Q: What does HSE06 give for the Cd2PCl(11-20) surface in P3m1 (4.3-Å-thick slab)?
A: The VBM depth below vacuum is 6.12 eV.

Task: estimate the RPBE result for the (010) surface of GeSiN2O in Cm (6.0 Å film) (remark: doubtful: it includes the strain energy of another functional's geometry).
Answer: γ_surf 1.66 J/m^2

Q: What does r2SCAN+D3(BJ) give for a neutral selenium monovacancy (site 2 of 3) in NbMoSe3Te in P3m1 (24-atom simulation cell, with respect to the elemental phases)?
A: The defect formation energy is 2.63 eV.

Q: What does r²SCAN give for the RbAuI3(100) surface in C2/m (17.6-Å-thick slab)?
A: The average nearest-neighbor distance is 2.857 Å, the z_max − z_min of the slab's atomic positions is 17.35 Å and the minimum nearest-neighbour distance is 2.591 Å.

Task: estimate the PBE result for WMoCuAl5 in P4/mmm.
Answer: lattice parameter along the a axis 3.774 Å and length of lattice vector c 8.286 Å

Experiment gives bulk HfO2 (monoclinic, P21/c) a smallest direct gap of 5.61 eV (powder, 300 K, diffuse reflectance).
Q: What does HSE06@PBE give for the (100) surface of HfO2 in P42/nmc (7.2 Å film)?
A: The theoretical min. direct gap is 5.595 eV.

Task: estimate the PBEsol result for the Ru2P(010) surface in Pnma (3.8-Å-thick slab).
Answer: γ_surf 2.43 J/m^2

Task: estimate the PBEsol result for RbZnBr3 in P63/mmc.
Answer: volume 29.5 Å3/atom

Task: estimate the PBE+rVV10L result for Ta2RuCo in P4/mmm (remark: not the ground state; doubtful: it includes the strain energy of another functional's geometry).
Answer: heat of formation -0.20 eV/atom

Task: estimate the WC result for a thin (10-10)-oriented layer of VP (~8 Å thick, outermost P replaced by As) (remark: doubtful).
Answer: net spin moment 0.15 Bohr magnetons per atom

Q: What does revPBE give for a two-dimensional structure of Sn2S3Se?
A: The electron affinity χ is 5.11 eV.

In experiments on the (110) surface of ZnSe (F-43m), the ionisation energy is 6.82 eV ((110) face, photothreshold).
Q: What does BLYP+D3(BJ) give for the cubic ZnSe(110) surface (6.0-Å-thick slab)?
A: The VBM depth below vacuum is 5.43 eV.

Q: What does PBE0+D3(BJ)-ATM give for GeSi3O8 in Cmmm?
A: The theoretical widest band gap in the vicinity of the Fermi level is 6.347 eV and the theoretical energy gap between occupied and unoccupied states is 6.347 eV.

Task: estimate the PBE+D3 result for a neutral tin monovacancy in SnO2 in Pbca (Sn-rich environment, 48 atoms per supercell) (remark: doubtful: it includes the strain energy of another functional's geometry).
Answer: defect formation energy 10.73 eV

Q: What does PBE give for GaB3As4 in P-43m?
A: The harmonic mean of the directional hole effective masses is 0.198 m0.

Q: What does PBEsol give for CdMg4SeTe4 in R-3m?
A: The density of states N(E) averaged over approximately E_F ± 0.4 eV is 0.137 states/eV per atom.

Task: estimate the PW91 result for a two-dimensional structure of TaNbS4 in Cm (2 monolayers).
Answer: work function φ 6.18 eV

In experiments on SiO2 (phase not stated), the electron affinity is 0.9 eV.
Task: estimate the LDA result for the (001) surface plane of low cristobalite (SiO2) (5.2-Å-thick slab).
Answer: electron affinity χ 4.45 eV

Q: What does PBE+D3(BJ) give for a two-dimensional structure of LiO4I in I4_1/a (2 monolayers)?
A: The VBM depth below vacuum is 8.38 eV.

Q: What does vdW-DF-cx give for tin replacing gallium (site 4 of 4) in Ga4TeSeS2 in P3m1 (on 1 of 16 sublattice sites) (remark: doubtful: it includes the strain energy of another functional's geometry)?
A: The substitution energy is 1.29 eV.

Q: What does PBE give for the In3P2Sb(100) surface in Imm2 (8.7-Å-thick slab)?
A: The γ_surf is 0.44 J/m^2.

Q: What does PBE give for Nb2RuWO8 in P-1?
A: The average bond length from Ru to its 6 closest atoms is 2.085 Å.

Q: What does optB88-vdW give for a neutral zirconium monovacancy (next to 6 S) in ZrSSe in P-6m2 (24-atom simulation cell, with respect to the elemental phases) (remark: doubtful: it includes the strain energy of another functional's geometry)?
A: The defect formation energy is 7.09 eV.

Q: What does SevenNet-0 (machine-learned potential) give for the Ge2Si3(001) surface in C2/m (d_slab = 10.6 Å, hydrogen termination)?
A: The surface energy γ relative to the bulk crystal and gas-phase H2 is 0.378 J/m^2.

Task: estimate the MACE-MPA-0 (machine-learned potential) result for S substituting for N (site 5 of 8) in GeSi5N8 in Pm (1 in 16).
Answer: substitution energy 2.90 eV

Task: estimate the PBE+D3(BJ) result for NbMoSe4 in Cm.
Answer: density of states N(E) averaged over approximately E_F ± 0.2 eV 0.554 states/eV per atom

Task: estimate the PBEsol result for WTe2MoO12 in P4/mmm.
Answer: density 5.555 g/cm^3, average nearest-neighbor distance 1.891 Å, lattice parameter along the a axis 7.572 Å, length of lattice vector c 3.790 Å, average bond length from W to its 6 closest atoms 1.893 Å and average bond length from Te to its 6 closest atoms 1.897 Å

Q: What does HSEsol give for Al6P3SbAs2 in Pm?
A: The theoretical VBM–CBM gap is 1.23 eV.

Q: What does PBEsol give for RhPt in R-3m?
A: The density of states N(E) averaged over approximately E_F ± 0.2 eV is 1.660 states/eV per atom and the mean Fermi velocity ⟨v_F⟩ is 4.329 10⁵ m/s.

Q: What does PBE give for a two-dimensional structure of SnScSbTe4 (remark: doubtful: it includes the strain energy of another functional's geometry)?
A: The heat of formation is -0.53 eV/atom.

Task: estimate the r²SCAN result for a two-dimensional structure of TiS2 in P-3m1 (5 monolayers) (remark: doubtful).
Answer: work function φ 5.94 eV

Q: What does PBEsol give for Be3ZnO3Se in Pm (remark: doubtful)?
A: The theoretical widest band gap in the vicinity of the Fermi level is 0.318 eV.